First-principles data

| crystal | symmetry | case | measured | functional | remark | result |
|---|---|---|---|---|---|---|
| Pt<sub>2</sub>RbCs<sub>3</sub>Cl<sub>12</sub> | P-4m2 | - | - | r2SCAN meta-GGA | without LO-TO splitting | highest Γ-point phonon frequency 332 cm⁻¹ |
| Ge<sub>3</sub>Sn | P-3m1 | - | - | DFT (PBEsol) | doubtful: it includes the strain energy of another functional's geometry | E<sub>form</sub> 0.06 eV/atom |
| Nb2Se5 | I4/mmm | at 4 GPa | - | RPBE | - | DOS near E<sub>F</sub> (about ±0.2 eV) 0.489 states/eV per atom |
| Ni<sub>2</sub>PAs | Amm2 | Amm2 order with 50% unlike pairs | - | DFT (PBE) | doubtful: it includes the strain energy of another functional's geometry | E<sub>rel</sub> (reference: Amm2 ordering, 39% unlike pairs) -1.961 meV per atom |
| SnSi6C7 | R3m | - | - | DFT (PBE) | - | E<sub>form</sub> -0.03 eV/atom |
| wurtzite AlN | P63mc | -1% uniaxial strain along [0001] | - | MEAM (force field) | - | min. optical phonon freq. at Γ (imag. as negative) 203.5 cm⁻¹ |
| Ge2Si3 | Cm | at 3 GPa | - | GFN1-xTB (tight binding) | doubtful | electron band mass 0.32 m_0 |
| Bi<sub>2</sub>Y | Cmce | - | - | DFT (PBEsol) | - | min. optical phonon freq. at Γ (imag. as negative) 13.47 cm⁻¹ |
| Mo<sub>2</sub>W<sub>2</sub>S<sub>3</sub>Se<sub>5</sub> | P3m1 | - | - | GFN1-xTB (tight binding) | - | average volume per atom 18.4 Å³/atom |
| LuGaAl2O6 | R3 | - | - | DFT (PBEsol) | - | ρ<sub>calc</sub> 6.579 g cm⁻³; average nearest-neighbour interatomic distance 1.921 angstrom; a-axis length 5.034 angstrom; unit-cell parameter c 13.62 angstrom; average Lu-site bond length (6 nearest neighbors) 2.223 angstrom |
| Sn<sub>2</sub>Ca<sub>2</sub>Se<sub>3</sub>Te<sub>3</sub> | Cm | - | - | DFT (PBEsol) | - | average volume per atom 29.5 Å³/atom |
| ZnO | F-43m | -4.5% biaxial strain in the (110) plane, other dimensions held | ZnO (P63mc): highest zone-centre phonon 552 cm⁻¹ (the silent B1 mode, at 10 K, by inelastic neutron scattering, on a single crystal) | DFT (PBEsol) | without LO-TO splitting | highest Γ-point phonon frequency 481 cm⁻¹ |
| Bi | Im-3m | - | - | RPBE | - | DOS near E<sub>F</sub> (about ±0.2 eV) 0.642 states/eV per atom; mean Fermi velocity ⟨v<sub>F</sub>⟩ 13.77 10⁵ m/s |
| BaSrZr2O6 | R3m | - | - | rigid-ion Morse (force field) | doubtful | longitudinal sound velocity v<sub>l</sub> (polycrystalline) 7.447 km/s; S-wave velocity of the polycrystalline material 4.233 km/s; θ<sub>D</sub> from elastic constants 573.4 K |
| 2H-MnBaO<sub>3</sub> | P6<sub>3</sub>/mmc | - | - | DFT (PBE) | doubtful: it includes the strain energy of another functional's geometry | E<sub>form</sub> -2.29 eV/atom |
| LiNaCl<sub>2</sub> | P4/mmm | -3% biaxial strain in the (001) plane | - | GW (G₀W₀@PBE) | - | calculated direct gap E<sub>g</sub>,dir 8.381 eV |
| Nb<sub>5</sub>VN<sub>6</sub> | P-6m2 | +2% biaxial strain in the (11-20) plane | - | DFT (PBE) | - | average volume per atom 10.7 Å³/atom |
| NiFeB | Fmmm | - | - | optB88-vdW | - | net magnetization 0.60 Bohr magnetons per atom |
| NiLi<sub>6</sub>Cl<sub>8</sub> | Fm-3m | - | - | SevenNet-0 (machine-learned potential) | - | average volume per atom 18.1 Å³/atom |
| ZrRuSr<sub>2</sub>O<sub>6</sub> | I4/m | - | - | MACE-MPA-0 (machine-learned potential) | - | E<sub>form</sub> -2.66 eV/atom |
| Ge<sub>8</sub>Si<sub>7</sub>C | Cm | -2.4% uniaxial strain along [001] | - | DFT-LDA | - | largest Ge–ligand distance in the first coordination shell 2.429 angstrom; ⟨ε<sub>⊥</sub>⟩ 0.622 % |
| AlGa<sub>4</sub>PAs<sub>4</sub> | I-4m2 | - | - | PBE+D3(BJ) | - | calculated band-gap energy 0.98 eV |
| MoWO<sub>6</sub> | Pm | +3.6% biaxial strain in the (001) plane | - | rev-vdW-DF2 | - | largest Mo–ligand distance in the first coordination shell 2.247 angstrom; strain perpendicular to the (001) plane -4.795 % |
| SbNbS<sub>4</sub> | P-6m2 | - | - | PBE+D3(BJ) | - | average volume per atom 20.2 Å³/atom |
| AgLuSb<sub>4</sub>O<sub>12</sub> | P-1 | - | - | DFT (PBEsol) | doubtful | DOS near E<sub>F</sub> (about ±0.4 eV) 0.061 states/eV per atom |
| rhombohedral Sc2TiBiO6 | R3 | - | - | SevenNet-0 (machine-learned potential) | - | min. optical phonon freq. at Γ (imag. as negative) 66.27 cm⁻¹ |
| TaNBr | Cmmm | - | - | DFT (PBE) | - | a-axis length 6.763 angstrom; lattice constant b 9.748 angstrom; unit-cell parameter c 3.183 angstrom; ρ<sub>calc</sub> 8.701 g cm⁻³; average nearest-neighbour interatomic distance 2.248 angstrom |
| MgZn2S3 | Imm2 | - | - | DFT (PBE) | doubtful: it includes the strain energy of another functional's geometry | E<sub>form</sub> -1.01 eV/atom |
| TaGe<sub>2</sub> | I4/mmm | at 3 GPa | - | r2SCAN meta-GGA | - | min. optical phonon freq. at Γ (imag. as negative) 172.0 cm⁻¹ |
| AlPO<sub>4</sub> | I-4 | -1.2% uniaxial strain along [110] | unstrained AlPO4 (phase not stated): optical gap 8.1 eV | HSE06@PBE | - | calculated band-gap energy 7.59 eV |
| SnSiGe<sub>2</sub> | R3m | +0.8% biaxial strain in the (0001) plane | - | DFT (PBE) | - | a-axis length 4.206 angstrom; unit-cell parameter c 20.46 angstrom; ρ<sub>calc</sub> 4.641 g cm⁻³; average nearest-neighbour interatomic distance 2.497 angstrom; smallest first-neighbour distance of silicon 2.416 angstrom; largest Si–ligand distance in the first coordination shell 2.535 angstrom |
| CuSe | P6<sub>3</sub>mc | - | - | PET-MAD-S 1.6 (machine-learned potential) | - | energy difference ΔE with respect to the P63/mmc phase 0.37 meV per atom |